Calculated properties

Crystal & Space group & Case & Functional & Remark & Result & expt. \\
\hline
HgZnS2 & P3m1 & under biaxial strain of -3.6% in the (0001) plane, other dimensions fixed & LDA & without LO-TO splitting & top optical phonon 382 cm⁻¹ & - \\
HgZn2Se3 & Immm & at 2.5 GPa & GGA-PBEsol & - & calculated band gap 0.0 eV & - \\
LaNi3 & R-3m & -0.5% biaxial strain in the (0001) plane & GGA-PBEsol & - & volume 15 Å³ per atom & unstrained LaNi3 (R-3m): volume = 15.56 Å³/atom (diffraction) \\
SnP & I4mm & - & r²SCAN & - & density of states within about 0.2 eV of the Fermi level 0.243 states/eV per atom; mean Fermi velocity 13.87 10⁵ m/s & - \\